We ran r2SCAN+U on NdCu3Fe4O12 in Im-3 (remark: 4f levels left out) and found that its computed direct band gap is 1.00 eV.
We ran r2SCAN+U+rVV10 on triclinic KNa2MnBr6 (potassium sodium manganese bromide) in P1 and found that its computed direct band gap is 0.38 eV.
When hexagonal barium titanium sulfide in P63/mmc is calculated with HSE06, the computed direct band gap is 0.14 eV, the bandgap calculated with spin–orbit coupling (SOC) is 0.14 eV and the computed min. direct gap (incl. SOC) is 0.14 eV. Experimentally, it has a band gap of 0.27 eV (lowest infrared absorption edge).
When trigonal cesium antimony bromide in P-3m1 is calculated with HSE06, the computed direct band gap is 2.38 eV, the bandgap calculated with spin–orbit coupling (SOC) is 2.24 eV and the computed min. direct gap (incl. SOC) is 2.27 eV. Experiment gives it a band gap of 2.36 eV (trigonal) and an optical gap of 2.31 eV (layered vacancy-ordered perovskite, powder, UV-vis reflectance).
When triclinic Mn2WSe4 (manganese tungsten selenide) in P1 is calculated with HSE06, the computed direct band gap is 0.12 eV.
We ran HSE06 on Sr2CuPdO4 in P4/mmm and found that its computed direct band gap is 1.90 eV.
We ran HSE06 on triclinic C2H8N4O6Zn in P-1 and found that its computed direct band gap is 5.90 eV and its bandgap calculated with spin–orbit coupling (SOC) is 5.86 eV.
We ran HSE06 on rhombohedral thallium antimony telluride in R-3m and found that its computed direct band gap is 0.32 eV and its bandgap calculated with spin–orbit coupling (SOC) is 0.00 eV.
When monoclinic TlIn2WF8 (thallium indium tungsten fluoride) in C2/m is calculated with r2SCAN+U, the computed direct band gap is 0.65 eV and the bandgap calculated with spin–orbit coupling (SOC) is 0.49 eV.
We ran HSE06 on orthorhombic SrScCmO4 in Cmc21 and found that its computed direct band gap is 4.96 eV and its bandgap calculated with spin–orbit coupling (SOC) is 4.61 eV.
When tetragonal LiInBr4 (lithium indium bromide) in P-42c is calculated with HSE06, the computed direct band gap is 4.08 eV, the bandgap calculated with spin–orbit coupling (SOC) is 3.92 eV and the computed min. direct gap (incl. SOC) is 3.92 eV.
When RbNa2AlF6 in P21/c is calculated with HSE06, the computed direct band gap is 8.76 eV and the bandgap calculated with spin–orbit coupling (SOC) is 8.69 eV.
When orthorhombic Cs2TiSnO4 (cesium titanium tin oxide) in Pmmn is calculated with HSE06, the computed direct band gap is 3.87 eV, the bandgap calculated with spin–orbit coupling (SOC) is 3.80 eV and the computed min. direct gap (incl. SOC) is 3.86 eV.
When monoclinic Y3CmS6 in P21/m is calculated with HSE06, the computed direct band gap is 1.96 eV and the bandgap calculated with spin–orbit coupling (SOC) is 1.94 eV.
When monoclinic C6H16Br2GeP2 in C2/c is calculated with HSE06, the computed direct band gap is 4.33 eV and the bandgap calculated with spin–orbit coupling (SOC) is 4.30 eV.
When Ra3Fe3TaSi2O14 in P321 is calculated with HSE06, the computed direct band gap is 4.26 eV and the bandgap calculated with spin–orbit coupling (SOC) is 4.08 eV.
We ran GW (G₀W₀@r2SCAN) on weberite strontium pyroantimonate and found that its computed direct band gap is 4.36 eV, its quasiparticle renormalization factor Z at the VBM is 0.77, its quasiparticle weight at the conduction band minimum is 0.83, its bandgap calculated with spin–orbit coupling (SOC) is 4.05 eV and its computed min. direct gap (incl. SOC) is 4.36 eV. When it is measured, the band gap is 3.86 eV (powder, UV-vis diffuse reflectance).
We ran GW (G₀W₀@r2SCAN) on Sc6WO12 in R-3 and found that its computed direct band gap is 5.15 eV, its quasiparticle renormalization factor Z at the VBM is 0.75, its quasiparticle weight at the conduction band minimum is 0.78, its bandgap calculated with spin–orbit coupling (SOC) is 4.99 eV and its computed min. direct gap (incl. SOC) is 5.07 eV.
When monoclinic BiCrPaO5 (bismuth chromium protactinium oxide) in C2/c is calculated with HSE06, the computed direct band gap is 0.89 eV.
We ran r2SCAN on rhombohedral yttrium formate in R3m and found that its computed direct band gap is 4.56 eV.
We ran HSE06 on orthorhombic SrGa4Se7 (strontium gallium selenide) in Pmn21 and found that its computed direct band gap is 2.77 eV and its bandgap calculated with spin–orbit coupling (SOC) is 2.71 eV.
When Cs2SnSbH in P21/m is calculated with HSE06, the computed direct band gap is 1.01 eV, the bandgap calculated with spin–orbit coupling (SOC) is 0.97 eV and the computed min. direct gap (incl. SOC) is 0.97 eV.
We ran r2SCAN+rVV10 on C4H7NO4 in C2/c and found that its computed direct band gap is 5.12 eV.
When trigonal BaGeIrO6 in P312 is calculated with HSE06, the computed direct band gap is 1.72 eV.
When tetragonal CsKCaF4 (cesium potassium calcium fluoride) in I4mm is calculated with r2SCAN, the computed direct band gap is 6.85 eV.
When orthorhombic samarium(III) bromide in Cmcm is calculated with HSE06 (remark: 4f levels left out), the computed direct band gap is 3.90 eV.
When defect chalcopyrite zinc gallium selenide in I-4 is calculated with GW (G₀W₀@r2SCAN), the computed direct band gap is 2.90 eV, the quasiparticle renormalization factor Z at the VBM is 0.77, the quasiparticle weight at the conduction band minimum is 0.80, the bandgap calculated with spin–orbit coupling (SOC) is 2.77 eV and the computed min. direct gap (incl. SOC) is 2.77 eV. Experimentally, ZnGa2Se4 (I-4) has a band gap of 2.2 eV (defect chalcopyrite, 298 K, approximate).
When Ca2MnAs2 in Ibam is calculated with r2SCAN, the computed direct band gap is 1.44 eV.
When tetragonal Cu2GaAlSe4 (copper gallium aluminum selenide) in I-4 is calculated with HSE06, the computed direct band gap is 1.78 eV and the bandgap calculated with spin–orbit coupling (SOC) is 1.75 eV. Experimentally, CuAl0.5Ga0.5Se2 (alloy) has a band gap of 2.21 eV (single crystal, 10 K, from A exciton series, wavelength-modulated reflectivity).
We ran HSE06 on K2CuMgCl5 in Cmc21 and found that its computed direct band gap is 3.93 eV and its bandgap calculated with spin–orbit coupling (SOC) is 3.89 eV.
We ran HSE06 on trigonal CaAlOsO6 (calcium aluminum osmium oxide) in P-31c and found that its computed direct band gap is 1.22 eV.
We ran HSE06 on calcite-type vanadium borate and found that its computed direct band gap is 2.92 eV.